{"compound": "CuFeO2 (cuprous ferrite)", "space_group": "Cc", "method": "r2SCANh", "cell volume per atom [Å^3/atom]": 11.6, "experimental value": "CuFeO2 (R-3m): volume 11.41 Å³/atom (diffraction)"}
{"compound": "MgBeH4", "space_group": "I41/amd", "method": "DFT (r2SCAN)", "cell volume per atom [Å^3/atom]": 8.2}
{"compound": "VCO3", "space_group": "R-3c", "method": "r2SCAN+U", "cell volume per atom [Å^3/atom]": 9.8}
{"compound": "Mn2TiVO6", "space_group": "P1", "method": "r2SCAN+U", "cell volume per atom [Å^3/atom]": 10.8}
{"compound": "BaMgCdAs2", "space_group": "I-4m2", "method": "DFT (r2SCAN)", "cell volume per atom [Å^3/atom]": 26.2}
{"compound": "KNb3O4N2", "space_group": "Cm", "system": "spin-restricted", "method": "r2SCAN+rVV10", "cell volume per atom [Å^3/atom]": 16.4}
{"compound": "Bi4GeTe7", "space_group": "P-3m1", "method": "rev-vdW-DF2", "cell volume per atom [Å^3/atom]": 33.5}
{"compound": "CaBiBr2", "space_group": "R-3m", "method": "r2SCAN+rVV10", "cell volume per atom [Å^3/atom]": 34.5}
{"compound": "RbLiBeCl4", "space_group": "I-4", "method": "DFT (PBE)", "cell volume per atom [Å^3/atom]": 27.9}
{"compound": "ReO2I2", "space_group": "P4/mmm", "method": "r2SCAN+rVV10", "cell volume per atom [Å^3/atom]": 25.5}
{"compound": "ordered TlBr0.5Cl0.5", "space_group": "P21/m", "method": "r2SCAN+rVV10", "cell volume per atom [Å^3/atom]": 32.5}
{"compound": "TlMnRhSe3", "space_group": "P63mc", "method": "DFT (r2SCAN)", "cell volume per atom [Å^3/atom]": 23.5}
{"compound": "Ho2Pd2SbTe", "space_group": "P-4m2", "method": "DFT (r2SCAN)", "cell volume per atom [Å^3/atom]": 23.6}
{"compound": "Li4OsO6", "space_group": "C2/m", "method": "DFT (PBE)", "cell volume per atom [Å^3/atom]": 9.8}
{"compound": "KAuI2 (potassium diiodoaurate)", "space_group": "I4/mcm", "method": "r2SCAN+rVV10", "cell volume per atom [Å^3/atom]": 37.9}
{"compound": "Fe2CrO3F3", "space_group": "P-3", "method": "r2SCAN+U", "cell volume per atom [Å^3/atom]": 11.5}
{"compound": "Mn6Ru2Pt", "space_group": "I4/mmm", "method": "DFT (r2SCAN)", "cell volume per atom [Å^3/atom]": 14.1}
{"compound": "Rb2BiF5", "space_group": "Cmcm", "method": "DFT (r2SCAN)", "cell volume per atom [Å^3/atom]": 19.3}
{"compound": "YCoSi3", "space_group": "I4mm", "method": "DFT (r2SCAN)", "cell volume per atom [Å^3/atom]": 15.5}
{"compound": "CaRhSi3", "space_group": "Cmmm", "method": "DFT (r2SCAN)", "cell volume per atom [Å^3/atom]": 18.1}
{"compound": "Fe2GaO4", "space_group": "Imma", "method": "r2SCAN+U", "cell volume per atom [Å^3/atom]": 10.6}
{"compound": "EuIr2As2", "space_group": "I4/mmm", "method": "DFT (PBE)", "cell volume per atom [Å^3/atom]": 19.8}
{"compound": "HgSi2O5", "space_group": "C2", "method": "r2SCANh", "cell volume per atom [Å^3/atom]": 16.7}
{"compound": "FeZrOF5", "space_group": "Imma", "method": "DFT (PBE)", "cell volume per atom [Å^3/atom]": 18.4}